Simulation summary

r²SCAN+D3(BJ)-ATM run on Ti8C3N4 (C2/m), neutral Ti vacancy (next to 3 C and 2 N), 30-atom cell, from the pure elements finished: energy of formation = 5.59 eV
v2-sregTM run on Sr5As3 (P63/mcm) finished: D(E) averaged from about 0.4 eV below to about 0.4 eV above EF = 0.264 states/eV per atom
DFT-PBEsol run on InSiTe3, sheet finished: hole effective mass (harmonic mean over directions) = 0.302 mₑ
mBEEF run on ordered Cs0.5K0.5NaTe (P-3m1, no. 164), (10-10) facet, t_film = 4.6 Å finished: EA = 2.17 eV
HISS run on TiPt3 (I4/mmm, no. 139), (100) facet, t_film = 7.8 Å finished: theoretical band-gap energy = 0.00 eV
DFT-PBEsol run on LuFe2Si2 (I4/mmm, no. 139), (100) facet, t_film = 7.7 Å finished: net magnetization = 0.39 μB per atom
DFT (r2SCAN) run on SrAg6F8 (R-3), S substituting for F (7-fold site), 1 in 16 finished: net spin magnetisation per cell = 1 μ_B, max. atomic spin moment ms = 0.159 μ_B
DFT (r2SCAN) run on Y2Ni4CuAs3 (P-4m2, no. 115), neutral V_{Ni} (site 2 of 3), calculated in a cell of 30 atoms finished: mean outward displacement of first-shell atoms from the defect site = -0.025 angstrom, largest displacement of a host atom = 0.045 angstrom
hybrid DFT (HSE06) run on NiCuTe, (001) slab, thickness t ≈ 12 Å (ordered-cell indices), Fe substitution at the outermost Cu sites finished: net magnetization = 0.69 μB per atom
DFT (r2SCAN) run on Ta3Sn (P4/mmm), neutral Sn-on-Ta antisite (site 2 of 2), 32-atom cell finished: mean outward displacement of first-shell atoms from the defect site = 0.025 angstrom, largest displacement of a host atom = 0.095 angstrom
hybrid DFT (HSE06) run on LaPdAgSn2 (P4/nmm, no. 129), (100) facet, t_film = 4.6 Å finished: WF = 4.20 eV
DFT-PBEsol run on Rb3SbF6 (R3), Hf substituting for Sb, 1 in 4 (remark: doubtful: the moment doesn't fit the electron count, so bands are partly filled on this k-mesh) finished: net spin magnetisation per cell = 0.750 μ_B, max. atomic spin moment ms = 0.026 μ_B
DFT-PBEsol run on ScHf2Rh4Zn (R-3m, no. 166), Al_{Zn}, on 1 of 4 sublattice sites finished: D(E) averaged from about 0.4 eV below to about 0.4 eV above EF = 0.593 states/eV per atom
DD-r²SCANH run on chalcopyrite CdSiP2 finished: theoretical widest gap in the density of states around EF = 2.094 eV, theoretical HOMO-LUMO gap = 2.094 eV [experiment: band gap = 2.2 eV (chalcopyrite, 0 K)]
hybrid DFT (HSE06) run on ordered Cd0.75Zn0.25Se0.75Te0.25 (Cm, no. 8), (010) facet, t_film = 6.4 Å finished: theoretical band-gap energy = 2.60 eV
hybrid DFT (HSE06) run on In5GaSb6 (P2, no. 3), neutral V_{In} (site 3 of 3), calculated in a cell of 24 atoms finished: theoretical HOMO-LUMO gap = 0.000 eV
B3PW91 run on beta-Ge3N4, Ni_{Ge}, 8.33% Ni substitution (remark: doubtful: the moment doesn't fit the electron count, so bands are partly filled on this k-mesh) finished: theoretical widest gap in the density of states around EF = 1.063 eV, theoretical HOMO-LUMO gap = 0.000 eV, net spin magnetisation per cell = 3 μ_B, max. atomic spin moment ms = 1.814 μ_B
hybrid DFT (HSE06) run on lacunar spinel V4GaSe8 (F-43m, no. 216) (remark: doubtful) finished: theoretical band-gap energy = 0.46 eV [experiment: band gap = 0.17 eV (cubic lacunar spinel, single crystal, 300 K, infrared reflectivity)]
DFT-PBEsol run on VWFe2, (110) slab, about 8 Å thick, with nickel in place of the outermost iron finished: D(E) averaged from about 0.2 eV below to about 0.2 eV above EF = 0.824 states/eV per atom
PET-OMat-S (machine-learned potential) run on W2Mo2RuRhCo10 (Imm2) finished: volume = 12.0 A^3/atom
DFT (r2SCAN) run on AuCoS2 (P63/mmc, no. 194), (11-20) facet, t_film = 8.3 Å finished: EA = 5.51 eV
DFT (r2SCAN) run on Mg4GaSn (P4/mmm, no. 123) finished: D(E) averaged from about 0.4 eV below to about 0.4 eV above EF = 0.328 states/eV per atom, Voigt–Reuss–Hill shear modulus = 28.23 GPa, Hill Young's modulus EH = 70.33 GPa, elastic modulus C11 = 83.20 GPa, elastic modulus C12 = 23.55 GPa, elastic modulus C13 = 30.14 GPa
DFT-PBEsol run on PtPd6Au2 (C2/m, no. 12), neutral V_{Au}, calculated in a cell of 36 atoms finished: D(E) averaged from about 0.4 eV below to about 0.4 eV above EF = 1.485 states/eV per atom
M06-SX run on ordered Ga7.5Al4.5Se6S5P (Cm, no. 8), dopants close together finished: theoretical widest gap in the density of states around EF = 1.551 eV, theoretical HOMO-LUMO gap = 1.551 eV